Calculated properties

crystal	symmetry	system	method	remark	result	measured
Bi4Ag3La3	I-43d	temperature: 900, bands: hse06, carriers: holes, doping: 19	strained cells' levels (r2SCAN, without spin-orbit coupling)	-	holes' deformation potential 1.2 eV	-
InAl(BO3)2	R-3	-	DFT (r2SCAN)	-	net moment 0.0 μB per atom	-
BF15C2Se(111)	P1	-	r2SCAN+D4	-	surface energy 0.1 J/m²	-
Na2Ta3S6	R32	-	DFT (r2SCAN)	-	net moment 0.0 μB per atom	-
nickel stannate	R-3	temperature: 300	r2SCAN+rVV10	without scattering by spins	lattice thermal conductivity in its best direction at 300 K by the Boltzmann equation in r2SCAN 15.60 W/(m K); mean lattice thermal conductivity with one isotope of each element at 300 K by the Boltzmann equation in r2SCAN 14.97 W/(m K); lattice thermal conductivity along a at 300 K by the Boltzmann equation in r2SCAN 14.15 W/(m K); lattice thermal conductivity along b at 300 K by the Boltzmann equation in r2SCAN 14.15 W/(m K); lattice thermal conductivity along c at 300 K by the Boltzmann equation in r2SCAN 15.60 W/(m K)	-
PmPd7As2	Fm-3m	-	DFT (r2SCAN)	4f moments left out	net moment 0.0 μB per atom	-
β-germanium(IV) bromide	-	-	full matrix elements in PBEsol, on HSE06's bands	not converged	electron mobility from full matrix elements 12 cm²/(V s)	-
HgCdZn	Fmmm	-	r2SCAN+rVV10, from the Fermi surface	-	mean plasma frequency 7.67 eV	-
Ta5Se8	P-3m1	-	DFT (r2SCAN)	-	ratio of the second-greatest to the greatest of the three principal plasma energies 1; share of sunlight that a flat surface absorbs 49 %; transmittance of daylight through a film 10 nm thick 47 %; plasmonic quality −ε1/ε2 at 633 nm 0.09; reflectance at 633 nm 48 %; contrast of the reflectance between polarisations at 633 nm 15 points	-
V8O10CF8	P-1	-	r2SCAN+U	-	largest atomic moment 1.53 μB; magnetisation 0.57 T; lead of parallel spins over the best other order 2 meV per magnetic atom	-
nickel niobate	P2_1/c	-	r2SCAN+U	-	largest atomic moment 1.70 μB; magnetisation 0.00 T; lead of parallel spins over the best other order -4 meV per magnetic atom	-
HP-Bi2O3	P31c	-	r2SCANh	-	volume 16 Å³ per atom	Bi2O3 (P-421c): volume 16.88 Å³/atom (diffraction)
Cu4GeO4	P4_2/nmc	-	r2SCAN+U	-	bulk modulus 50 GPa	-
B4AsP3	I-42m	-	DFT (r2SCAN)	-	net moment 0.0 μB per atom	-
Mg3B4O	P3m1	-	DFT (r2SCAN)	-	density 2.71 g/cm³; energy above competing phases 93 meV/atom; cohesive energy 4.88 eV/atom; states at Fermi level 0.21 per eV per atom	-
PtGe2O6	P-31m	-	DFT (r2SCAN)	-	shear modulus 142 GPa; Young's modulus 359 GPa	-
Sn3GeS4	R3	-	r2SCANh, of the electrons alone, at long wavelengths	-	birefringence 0.058; refractive index 2.851	-
SnMgNa2	P6_3/mmc	temperature: 600, bands: hse06, carriers: holes, doping: 19	AMSET without the carriers' screening of phonons (r2SCAN's bands fitted to HSE06's, with spin-orbit coupling)	-	mobility of holes at 600 K by AMSET 76 cm²/(V s); mobility of holes at 600 K by AMSET along the second-best axis 114 cm²/(V s); share of polar phonons in the pure crystal's scattering of holes at 600 K 91 %; rate at which polar phonons scatter holes in the pure crystal at 600 K 56.3 per ps; mobility with 10¹⁹ holes per cm³ at 600 K by AMSET 66 cm²/(V s); conductivity with 10¹⁹ holes per cm³ at 600 K by AMSET 243 S/cm	-
Mn5Si3-type Zr5Si3	P6_3/mcm	-	DFT (r2SCAN)	-	shear modulus 88 GPa; Young's modulus 217 GPa	Young's modulus 220 GPa
Sc2BiCsO6(0001)	R-3	-	DFT (r2SCAN)	may be polar	surface energy 0.7 J/m²	-
CsRb5BaSi8O20	P1	-	hybrid DFT (HSE06)	-	calculated least direct gap 5.97 eV; calculated band gap with spin-orbit coupling 5.92 eV	-
NiMgPr2O6	R-3	-	DFT (r2SCAN)	-	density 6.82 g/cm³; energy above competing phases -46 meV/atom	-
Ge3O3N2	Cmc2_1	temperature: 300, bands: hse06, carriers: electrons, doping: 19	r2SCAN's bands fitted to HSE06's (with spin-orbit coupling)	-	band gap of the bands used, in HSE06 with spin-orbit coupling 4.28 eV	-
Tc2MoSi	P4/mmm	spin-orbit: if heavy	r2SCAN with the coupling to phonons	-	Sommerfeld coefficient γ in r2SCAN, with any correction for spin-orbit coupling 5.68 mJ/(mol K²)	-